Simulation summary

hybrid DFT (HSE06) run on monoclinic ordered InAs0.4Sb0.6(110) surface (C2/m), 7.8 Å thick film finished: calculated band gap = 0.00 eV [observed: bulk InAs0.4Sb0.6 (alloy, F-43m): optical gap = 0.1 eV (298 K, approximate composition of gap minimum; may be raised by Moss-Burstein shift, optical absorption)]
HSEsol run on monoclinic Tl2HSBr(100) surface (P2_1/m), 6.0 Å thick film finished: calculated band gap = 2.92 eV
DFT (r2SCAN) run on tetragonal ZrCoGe (P4/nmm) finished: calculated band gap = 0.00 eV
DFT (PBEsol) run on cubic Ti2RuRh (Fm-3m) finished: calculated band gap = 0.00 eV
DFT (PBEsol) run on HfMoAs (P-62m), (10-10) surface, 6.1 Å film finished: calculated band gap = 0.00 eV
r2SCAN+D3(BJ) run on monoclinic Mn2CoO6 (C2/m), isolated sheet, 1L nanosheet (remark: not the ground state) finished: calculated band gap = 0.78 eV
HSE03 run on monoclinic V4W5(010) surface (C2/m), 8.6 Å thick film finished: calculated band gap = 0.00 eV
hybrid DFT (HSE06) run on cubic IrNiCuAl(110) surface (F-43m), 6.2 Å thick film finished: calculated band gap = 0.00 eV
DFT (r2SCAN) run on tetragonal LaNi9In2 (P4/mbm) finished: calculated band gap = 0.00 eV
hybrid DFT (HSE06) run on tetragonal Ru3RhAl4(110) surface (P4/mmm), 8.4 Å thick film finished: calculated band gap = 0.00 eV
DFT (r2SCAN) run on HfSnO4, (001) surface slab, thickness ≈ 10 Å, indices referred to the ordered cell, S substituted for the outermost O finished: calculated band gap = 1.39 eV
HISS+SOC run on monoclinic barium molybdate(VI) (BaMoO4) (P2_1/m) finished: calculated band gap = 6.53 eV [observed: BaMoO4 (I41/a): band gap = 4.43 eV (Urbach fit of absorption edge)]
hybrid DFT (HSE06) run on Ba2PdPH (P21/m), (010) surface, 4.4 Å film finished: calculated band gap = 1.99 eV
HISS run on tetragonal Tl2PtCl4Br2(101) surface (I4/mmm), 11.4 Å thick film finished: calculated band gap = 3.18 eV
DFT (r2SCAN) run on monoclinic CdSr4O5 (C2/m) finished: calculated band gap = 3.00 eV
DFT (PBEsol) run on tetragonal V2Sn(101) surface (I4/mmm), 6.1 Å thick film finished: calculated band gap = 0.00 eV
HSE03 run on orthorhombic Co6Ga5Ge (Cmmm) finished: calculated band gap = 0.00 eV
PBEsol+DMFT run on orthorhombic SrNiF4 (Cmc2_1) (remark: not the ground state) finished: calculated band gap = 7.49 eV
OFR2 run on Pd3AgO6 (Cmmm) finished: calculated band gap = 0.00 eV
hybrid DFT (HSE06) run on trigonal BaSrPd2P2(11-20) surface (P-3m1), 6.2 Å thick film finished: calculated band gap = 0.00 eV
HISS run on monoclinic CoPdNi3(010) surface (Cm), 7.6 Å thick film finished: calculated band gap = 0.00 eV
HSE06+D3 run on trigonal GaAlSeS (P3m1), isolated sheet, 4 ML finished: calculated band gap = 1.19 eV
hybrid DFT (HSE06) run on rhombohedral IrRh2In4 (R-3m) finished: calculated band gap = 0.00 eV
r2SCAN+rVV10+SOC run on AlIn2GaP3Sb (Pm) finished: calculated band gap = 0.74 eV